Calculated properties

| compound | symmetry | system | theory | cell volume per atom [Å³ per atom] | experiment |
|---|---|---|---|---|---|
| Kr | P63/mmc | - | r2SCAN+rVV10 | 43.2 | - |
| MnPt4CoNi3 | Imm2 | +2% biaxial strain in the (001) plane | GGA-PBEsol | 13.2 | - |
| RhAlCu2 | Pmm2 | - | HSE | 13.0 | - |
| Cu2CdSiTe4 | C2 | - | r²SCAN | 28.1 | - |
| mitrofanovite Pt3Te4 | - | - | rVV10 | 25.2 | volume = 23.21 Å³/atom (diffraction) |
| Cu2SnTe3 | Imm2 | - | r2SCAN+D3(BJ) | 28.1 | - |
| Na2AgBiS4 | I-4 | - | HSE | 28.0 | - |
| HgGaTe2 | I4/mcm | - | GGA-PBEsol | 26.9 | - |
| RhSn2 | I4/mcm | +1% (001) biaxial strain | r²SCAN | 20.0 | unstrained RhSn2 (I4/mcm): volume = 19.37 Å³/atom (diffraction) |
| K2PdSe2 | Immm | - | PET-OMAD-S (machine-learned potential) | 26.3 | - |
| BaMgAg2Au3 | C2 | - | HSE12s | 21.9 | - |
| InSeO3F | P-1 | - | SevenNet-l3i5+D3(BJ) (machine-learned potential) | 14.5 | - |